Formula & Space group & System & lab value & Functional & Remark & Result \\
\hline
triclinic NaAuI₄O₁₂ & P1, no. 1 & silicon atom occupying an iodine lattice site (Si_{I}) (site 2 of 4), 1 of 8 replaced & undoped NaAuI4O12 (P1): band gap 2.6 eV & HSE06 & - & calculated max. energy gap near EF 1.652 eV; calculated highest occupied to lowest unoccupied eigenvalue gap 1.652 eV; total spin moment ms of the cell 1 μB; largest atomic spin magnetic moment 0.273 μB \\
tetragonal Nb₃Au₂ & I4/mmm, no. 139 & arsenic atom occupying a gold lattice site (As_{Au}), 1 of 10 replaced & - & optB88-vdW & doubtful: it includes the strain energy of another functional's geometry & substitution energy E_sub 0.25 eV \\
tetragonal NbIrCo₂ & P4/mmm, no. 123 & nickel atom occupying a cobalt lattice site (Ni_{Co}), 1 of 16 replaced & - & optPBE-vdW & doubtful: it includes the strain energy of another functional's geometry & substitution energy E_sub -0.10 eV \\
IrGa₂O₆ & - & (010) slab, around 10 Å in thickness, indices relative to the ordered structure's axes & - & PBEsol & - & cell parameter a 4.508 Å; unit-cell parameter b 8.332 Å; average nearest-neighbor distance 1.884 Å; vertical distance between the top and bottom atoms 9.514 Å \\
monoclinic Ti₆Ni₂N (100) & C2/m, no. 12 & film 20.1 angstroms in thickness & - & HSE06 & doubtful: the k-mesh, or the interpolation on it, may be too coarse & DOS within ~0.2 eV of EF 0.539 states/eV per atom \\
cubic Nb₄SbSe₈ (001) & F4̄3m, no. 216 & film 10.6 angstroms in thickness & - & r²SCAN & - & DOS within ~0.2 eV of EF 0.460 states/eV per atom \\
orthorhombic Mn₂ZrCSi & Cmcm, no. 63 & - & - & r²SCAN & - & DOS within ~0.4 eV of EF 0.504 states/eV per atom; spin polarisation near the Fermi level -3.30 %; largest atomic spin magnetic moment 1.550 μB \\
epsilon-Ag3Sn & Pmmn & (100) surface, 7.2 Å film & - & r²SCAN & - & average nearest-neighbor distance 2.939 Å; extent of the slab's atomic coordinates along the surface normal 5.078 Å; minimum nearest-neighbour distance 2.883 Å \\
orthorhombic Ta₃Ru₄Cu & Pmmm, no. 47 & - & - & BEEF-vdW & - & DOS within ~0.4 eV of EF 0.448 states/eV per atom \\
trigonal ZrNb₂MoN₄ (112̄0) & P3m1, no. 156 & film 4.5 angstroms in thickness & - & r²SCAN & - & surface energy per unit area 2.24 J m-2 \\
monoclinic LaVOSe₂ & C2/m, no. 12 & - & volume 19.20 Å³/atom (293 K, diffraction) & PBEsol & - & mean atomic volume 18.5 Å³/atom \\
orthorhombic BaAg₂HfSe₄ (001) & I222, no. 23 & film 4.2 angstroms in thickness & - & PET-OMat-S (machine-learned potential) & - & surface energy per unit area 0.17 J m-2 \\